crystal	symmetry	case	method	remark	result	experiment
WC-type VN(11-20)	-	5.4 Å thin film	LDA	-	density of states within about 0.2 eV of the Fermi energy 0.744 states/eV per atom	-
TiAu4(1 1 0)	I4/m, #87	13.6 Å thin film	r²SCAN	-	density of states within about 0.2 eV of the Fermi energy 0.465 states/eV per atom	-
ordered PtGe0.5Si0.5(0 1 0)	Pmc21, #26	12.2 Å thin film	PBE	-	density of states within about 0.2 eV of the Fermi energy 0.446 states/eV per atom	-
monoclinic TiO(0 1 0)	-	4.1 Å thin film	r²SCAN	-	density of states within about 0.2 eV of the Fermi energy 0.394 states/eV per atom	-
In(10-10)	P63/mmc, #194	11.6 Å thin film	PBE+D3	-	density of states within about 0.2 eV of the Fermi energy 0.467 states/eV per atom	-
ZrMoSe2Te2	Pm, #6	-	rev-vdW-DF2	-	density of states within about 0.2 eV of the Fermi energy 0.547 states/eV per atom	-
Fe2NiSi	F-43m	(110) surface, 5.9 Å film	PBEsol	-	density of states within about 0.2 eV of the Fermi energy 0.827 states/eV per atom; DOS spin polarization near EF -28.06 %; maximum local spin moment 2.807 Bohr magnetons	-
omega-Ti(11-20)	-	4.5 Å thin film	PW91	-	density of states within about 0.2 eV of the Fermi energy 2.239 states/eV per atom	-
AgCuAl	Imm2	-	r²SCAN+rVV10	-	density of states within about 0.2 eV of the Fermi energy 0.209 states/eV per atom; average vF 11.54 10⁵ m/s	-
CuInAl	-	thin (110)-oriented layer, film thickness ~9 Å	PW91	doubtful	density of states within about 0.2 eV of the Fermi energy 0.503 states/eV per atom	-
MoGeSi(1 1 0)	I4mm, #107	4.6 Å thin film	revPBE	-	density of states within about 0.2 eV of the Fermi energy 0.683 states/eV per atom	-
V3B4	Immm	(100) surface, 7.4 Å film	LDA	-	density of states within about 0.2 eV of the Fermi energy 0.438 states/eV per atom	-
TiCuAl3	P3m1	(11-20) surface, 8.3 Å film	PBE	-	density of states within about 0.2 eV of the Fermi energy 0.702 states/eV per atom	-
Ru5Rh(1 0 0)	C2/m, #12	19.6 Å thin film	r²SCAN	-	density of states within about 0.2 eV of the Fermi energy 1.114 states/eV per atom	-
dhcp Co(0001)	-	14.1 Å thin film	PBEsol	-	density of states within about 0.2 eV of the Fermi energy 0.899 states/eV per atom; DOS spin polarization near EF -64.53 %; maximum local spin moment 1.763 Bohr magnetons	-
CoMnN2	R3m, #160	-	PBEsol	-	density of states within about 0.2 eV of the Fermi energy 0.763 states/eV per atom; average vF 2.459 10⁵ m/s	-
WTiN2	P-3m1, #164	-	PBE	-	density of states within about 0.2 eV of the Fermi energy 0.224 states/eV per atom	-
Fe(0 0 1)	Fm-3m, #225	8.5 Å thin film	PBEsol	doubtful	density of states within about 0.2 eV of the Fermi energy 1.063 states/eV per atom; DOS spin polarization near EF -6.63 %; maximum local spin moment 2.560 Bohr magnetons	-
Heusler Ru2FeSn	-	-	PBE	-	density of states within about 0.2 eV of the Fermi energy 0.554 states/eV per atom; average vF 3.770 10⁵ m/s; DOS spin polarization near EF 58.87 %; maximum local spin moment 3.078 Bohr magnetons	ordered moment = 3.16 μB (for Fe, at 15 K, by neutron diffraction, on a powder)
LaO	Fm-3m, #225	-	PBEsol	-	density of states within about 0.2 eV of the Fermi energy 0.484 states/eV per atom; average vF 7.244 10⁵ m/s	-
MoP(11-20)	P-6m2, #187	6.4 Å thin film	LDA	-	density of states within about 0.2 eV of the Fermi energy 0.796 states/eV per atom	-
CaBeTiPb2(1 0 0)	P4/nmm, #129	4.5 Å thin film	PBE	-	density of states within about 0.2 eV of the Fermi energy 0.630 states/eV per atom; DOS spin polarization near EF 43.12 %; maximum local spin moment 1.024 Bohr magnetons	-
TaNbAsP	Imm2, #44	-	r²SCAN+SOC	-	density of states within about 0.2 eV of the Fermi energy 0.138 states/eV per atom	-
L11 CoPt(11-20)	-	9.3 Å thin film	PBEsol	-	density of states within about 0.2 eV of the Fermi energy 1.233 states/eV per atom; DOS spin polarization near EF -65.62 %; maximum local spin moment 2.011 Bohr magnetons	-
Au	-	thin (110)-oriented layer, approx. thickness 9 Å, Cu instead of the outermost Au	LDA	-	density of states within about 0.2 eV of the Fermi energy 0.325 states/eV per atom	-
FeNbSe4	Cm	sheet, 1 layer	LDA	-	density of states within about 0.2 eV of the Fermi energy 0.285 states/eV per atom	-
rock-salt TiC(0 0 1)	Fm-3m, #225	10.7 Å thin film	r²SCAN	-	density of states within about 0.2 eV of the Fermi energy 0.137 states/eV per atom	-
RuNi2Si6	I4/mmm, #139	-	r²SCAN	-	density of states within about 0.2 eV of the Fermi energy 0.301 states/eV per atom	-
TiSi	-	thin (100)-oriented layer, approx. thickness 11 Å, Nb instead of the outermost Ti	r²SCAN	-	density of states within about 0.2 eV of the Fermi energy 0.565 states/eV per atom	-
TiPtSi2	-	thin (010)-oriented layer, slab thickness of about 9 Å, indexed in the ordered cell, Si atoms nearest the surface replaced with Al	PBE	-	density of states within about 0.2 eV of the Fermi energy 0.611 states/eV per atom	-
CoNi3Si4	-	(100) film, about 8 Å thick (on the ordered crystal's own axes), with Al for the outermost Si	RPBE	-	density of states within about 0.2 eV of the Fermi energy 0.681 states/eV per atom	-
Hf3Se5Te	Cm, #8	atomically thin sheet, thickness of 2 layers	PBEsol	doubtful	density of states within about 0.2 eV of the Fermi energy 0.081 states/eV per atom	-